{"compound": "Mg8Cu2AlZn", "space_group": "P422", "system": "+1% uniaxial strain along [001]", "method": "r²SCAN+D3(BJ)", "volume per atom [Å³/atom]": 18.5}
{"compound": "Hf3Pd2Zn", "space_group": "P4mm", "method": "GGA-PBEsol", "volume per atom [Å³/atom]": 17.5}
{"compound": "Ba2MgIn3", "space_group": "Cm", "system": "-0.75% biaxial strain in the (001) plane", "method": "HSE", "volume per atom [Å³/atom]": 32.8}
{"compound": "S2 Se3 Zn5", "space_group": "R3m", "method": "BLYP+D3", "volume per atom [Å³/atom]": 21.4}
{"compound": "B1 Hf3 In1", "space_group": "Pm-3m", "method": "LDA", "volume per atom [Å³/atom]": 18.4}
{"compound": "La3NiAl5", "space_group": "P-62m", "method": "LDA", "volume per atom [Å³/atom]": 21.5}
{"compound": "Al1 As2 Ga1", "space_group": "Cm", "method": "PBEsol+D3(BJ)", "volume per atom [Å³/atom]": 22.4}
{"compound": "Bi1 O2 P1 Pd2 Sc2", "space_group": "P4mm", "method": "GGA-PBEsol", "volume per atom [Å³/atom]": 16.6}
{"compound": "C1 Hf3 Zr1", "space_group": "Pm-3m", "method": "r²SCAN", "volume per atom [Å³/atom]": 19.0}
{"compound": "Ag1 Au1 Cu1 In1", "space_group": "I-4m2", "method": "HISS", "volume per atom [Å³/atom]": 17.1}
{"compound": "Pb2 S1 Se1", "space_group": "I41/amd", "system": "P = 2 GPa", "method": "HSE", "volume per atom [Å³/atom]": 27.1}
{"compound": "As2 Cu3 K1 Rb2", "space_group": "R-3m", "method": "HSE", "volume per atom [Å³/atom]": 27.5}
{"compound": "RaSrPd2O6", "space_group": "P3m1", "method": "GGA-PBEsol", "volume per atom [Å³/atom]": 14.8}
{"compound": "Au3 Pb1 Sr2", "space_group": "R-3m", "method": "GGA-PBEsol", "volume per atom [Å³/atom]": 24.1}
{"compound": "Cd2 Hg1 Se3", "space_group": "Cc", "method": "r²SCAN", "volume per atom [Å³/atom]": 29.1}
{"compound": "Al8NP7", "space_group": "P-4m2", "system": "at 6 GPa", "method": "r²SCAN", "volume per atom [Å³/atom]": 17.9}
{"compound": "Ir1 Sc2 Zn1", "space_group": "Fm-3m", "method": "GGA-PBEsol", "volume per atom [Å³/atom]": 16.9}
{"compound": "Si1 Ta1", "space_group": "I41/amd", "method": "optB86b-vdW", "volume per atom [Å³/atom]": 15.5}
{"compound": "O6 Pd1 Sr2 Te1", "space_group": "C2/m", "method": "r²SCAN", "volume per atom [Å³/atom]": 13.8}
{"compound": "Al2 B5 N6 P1", "space_group": "R3m", "method": "GGA-PBEsol", "volume per atom [Å³/atom]": 8.0}
{"compound": "B1 Ba1 F1 O3 Zn1", "space_group": "P-6", "system": "+2% biaxial strain parallel to (11-20)", "method": "PET-MAD-S 1.6 (machine-learned potential)", "volume per atom [Å³/atom]": 13.9, "lab value": "unstrained B1 Ba1 F1 O3 Zn1 (P-6): volume 13.59 Å³/atom (diffraction)"}
{"compound": "Ag2 Au2 Sr1", "space_group": "I4/mmm", "method": "WC", "volume per atom [Å³/atom]": 22.2}
{"compound": "BeZnTe2", "space_group": "Pmc21", "method": "optB88-vdW", "volume per atom [Å³/atom]": 25.9}
{"compound": "As3 S1 Sc3 Y1", "space_group": "Amm2", "method": "HSE", "volume per atom [Å³/atom]": 20.7}
{"compound": "Bi1 Li1 Ru1 Ti1", "space_group": "F-43m", "method": "r²SCAN", "volume per atom [Å³/atom]": 16.2}
{"compound": "As2 La1 Mg2", "space_group": "P-3m1", "method": "r²SCAN", "volume per atom [Å³/atom]": 24.1}
{"compound": "Cd3 Hg1 Te4", "space_group": "R3m", "system": "+1.5% [1-100] uniaxial strain", "method": "HSE", "volume per atom [Å³/atom]": 35.5}
{"compound": "Ti1 W3", "space_group": "Immm", "method": "r²SCAN", "volume per atom [Å³/atom]": 15.8}
{"compound": "Al1 Co2 Ni1", "space_group": "P4/mmm", "system": "-2% [110] uniaxial strain", "method": "r²SCAN", "volume per atom [Å³/atom]": 11.1}
{"compound": "Ca4Pt", "space_group": "P2/m", "method": "HSE", "volume per atom [Å³/atom]": 37.6}
{"compound": "Ag1 Nb4 Pd1", "space_group": "Cmmm", "method": "r²SCAN+SOC", "volume per atom [Å³/atom]": 17.1}
{"compound": "Ru2 Si1", "space_group": "Fm-3m", "method": "LAK", "volume per atom [Å³/atom]": 15.0}